Computed values

Experiment gives MoAl5 (R-3c) a = 4.951, c = 26.23 Å (diffraction). With DFT-r2SCAN, we obtain for MoAl5 (R-3c) a lattice constant a of 4.902 Å and a c-axis lattice parameter of 26.21 Å. With DFT-r2SCAN, we obtain for Cd2 Mg1 S6 Zn3 (Cm) a lattice constant a of 14.61 Å, a b-axis lattice constant of 3.942 Å and a c-axis lattice parameter of 9.482 Å. Calculations on a substitutional C impurity at the N site (next to 1 Hf, 4 Ti and 1 Zr) in Hf1 N5 Ti3 Zr1 (I4mm) (20% C doping) with DFT-r2SCAN yield a lattice constant a of 3.108 Å, a c-axis lattice parameter of 22.17 Å, an average nearest-neighbor distance at the 6-coordinate dopant site of 2.215 Å and a lattice volume change on a per-atom basis of 1.323 %. With DFT-r2SCAN, we obtain for a substitutional Y impurity at the Ca site in tetragonal CaWO4 (25% Y doping) a lattice constant a of 5.237 Å, a c-axis lattice parameter of 11.26 Å, an average nearest-neighbor distance at the 8-coordinate dopant site of 2.366 Å and a lattice volume change on a per-atom basis of -1.710 %. Calculations on Au1 O4 Se1 (I-4) with DFT-r2SCAN yield a lattice constant a of 6.271 Å, a c-axis lattice parameter of 4.460 Å, a calculated density of 6.436 g/cm^3, an average nearest-neighbor distance ⟨dNN⟩ of 1.751 Å and a mean interatomic distance between selenium and its 4 nearest neighbouring atoms of 1.671 Å. Calculations on Cd4 Se3 Te1 (P3m1) with DFT-r2SCAN yield a lattice constant a of 4.415 Å and a c-axis lattice parameter of 28.80 Å. With DFT-HSE06, we obtain for a substitutional S impurity at the O site (site 1 of 2) in Mg1 Mn2 O6 Sn1 (R3) (substituted fraction x = 1/24) a lattice constant a of 5.199 Å, a c-axis lattice parameter of 14.16 Å, an average nearest-neighbor distance at the 4-coordinate dopant site of 2.316 Å and a lattice volume change on a per-atom basis of 2.904 %. Calculations on Ge1 Mg1 Rh4 Zn2 (P4/mmm) with DFT-r2SCAN yield a lattice constant a of 4.245 Å and a c-axis lattice parameter of 6.044 Å. With DFT-PBEsol, we obtain for a substitutional In impurity at the Ge site (site 4 of 5) in Ge9 Sn1 (Cm) (substituted fraction x = 1/27) a lattice constant a of 7.093 Å, a b-axis lattice constant of 20.49 Å, a c-axis lattice parameter of 4.094 Å, an average nearest-neighbor distance at the 4-coordinate dopant site of 2.588 Å and a lattice volume change on a per-atom basis of 1.381 %. Calculations on a substitutional Cd impurity at the Cu site (site 2 of 2) in Ag5 Co7 Cu2 (P3m1) (25% Cd doping) with DFT-PBEsol yield a lattice constant a of 2.654 Å, a c-axis lattice parameter of 30.32 Å, an average nearest-neighbor distance at the 12-coordinate dopant site of 2.788 Å and a lattice volume change on a per-atom basis of 2.058 %. Calculations on I6 Mg2 Mn1 (P-31m) with r2SCAN+rVV10 yield a lattice constant a of 7.174 Å, a c-axis lattice parameter of 6.864 Å, a calculated density of 4.695 g/cm^3, an average nearest-neighbor distance ⟨dNN⟩ of 2.908 Å and an average interlayer distance d of 6.864 Å. Calculations on Cd2 Hg2 S1 Te3 (P1) with DFT-PBEsol yield a lattice constant a of 4.489 Å, a b-axis lattice constant of 7.756 Å and a c-axis lattice parameter of 7.764 Å.